Al₃Rh₂Mn in P4/mmm, No. 123, -0.75% equibiaxial strain in (001) by DFT-HSE06 → density of states within about 0.2 eV of the Fermi level 0.221 states/eV per atom, spin polarisation near the Fermi level -34.31 %, largest spin moment on one atom 3.641 μB, energy relative to the unstrained cell 1.271 meV/atom, mean in-plane stress, positive in tension -1.839 GPa
NO₂ in Im3̄, No. 204, under 2 GPa by r2SCAN+D3(BJ) → volume 11 Å³ per atom; vs measured: NO2 (Im-3) at ambient pressure: volume 12.94 Å³/atom (100 K, diffraction)
Zn₂LaBaSi₂ in P3̄m1, No. 164 by DFT-HSE06 → lowest optical phonon at the zone centre (negative if imaginary) 72.73 cm⁻¹
Na₂GeMoN₄ in I4̄, No. 82, under uniaxial strain of +1.6% in the [001] direction by PET-OMat-S+D3(BJ) (machine-learned potential) → energy relative to the unstrained cell 0.673 meV/atom, uniaxial stress, positive in tension 0.992 GPa
Al₂PAs in P3m1, No. 156, biaxially strained by +2.4% in the (0001) plane, cell otherwise fixed by PET-OMAD-S (machine-learned potential) → lowest optical phonon at the zone centre (negative if imaginary) 85.23 cm⁻¹
WMoB in Cmcm, No. 63 by DFT-r2SCAN → volume 12 Å³ per atom
Pd₃Fe₂Mn in P4/mmm, No. 123 by PET-OMat-S (machine-learned potential) (remark: not the ground state) → formation energy -0.1 eV per atom
RuSe₂ in Pnnm, No. 58 by WC → volume 18 Å³ per atom; vs measured: RuSe2 (Pa-3): volume 17.41 Å³/atom (diffraction)